Formula & Symmetry & Functional & Remark & Result & expt. \\
\hline
orthorhombic InBiBa₂S₅ & Cmc2₁, No. 36 & optB88-vdW & - & formation energy from the elements -1.41 eV atom⁻¹ & - \\
tetragonal silver indium selenide & - & HSEsol & - & calculated minimum vertical gap between the valence and conduction bands 0.85 eV & band gap 1.22 eV (chalcopyrite, 300 K, optical absorption) \\
skutterudite iridium triantimonide & - & PBE+D3 & - & mean atomic volume 25.1 A^3/atom & volume 24.73 Å³/atom (diffraction) \\
2H-gallium(II) sulfide & - & r2SCAN+D4 & - & vL 4.08 km/s; shear sound velocity 2.39 km/s; Debye temp. 254 K & Debye temperature 215 K (hexagonal) \\
monoclinic In₂Na₂SiS₆ & Cc, No. 9 & DFT-LDA & - & formation energy from the elements -0.86 eV atom⁻¹ & - \\
orthorhombic In₄Ba₅Te₄S₇ & Imm2, No. 44 & vdW-DF3-opt2 & - & formation energy from the elements -1.37 eV atom⁻¹ & - \\
monoclinic nickel tungstate & - & revPBE+D3 & D3 may have made this false; in its own antiferromagnetic order & net magnetic moment μ 0.00 Bohr magnetons per atom & - \\
Bi2Fe4O9 & Pbam & r2SCAN0 & - & calculated band-gap energy 5.06 eV & band gap 2.1 eV (approximate value) \\
CrP4 & C2/c & r2SCANh & - & cell parameter a 5.201 Å; unit-cell parameter b 10.870 Å; c 6.138 Å; β angle 112.91 deg & a = 5.192, b = 10.761, c = 5.77 Å (powder X-ray diffraction, on the paper's own axes) \\
D024 Pd₃Zr & - & RPBE & - & mean atomic volume 16.7 A^3/atom & volume 15.74 Å³/atom (diffraction) \\
tetragonal Cu₂CeSi₂ & I4/mmm, No. 139 & DFT (PBEsol) & - & single-crystal elastic constant C33 210 GPa; single-crystal elastic constant C44 96.5 GPa; single-crystal elastic constant C66 73.6 GPa & - \\
beta-pyrochlore Os₂KO₆ & - & r2SCAN meta-GGA & - & cell parameter a 10.088 Å & a = 10.099 Å (β-pyrochlore) \\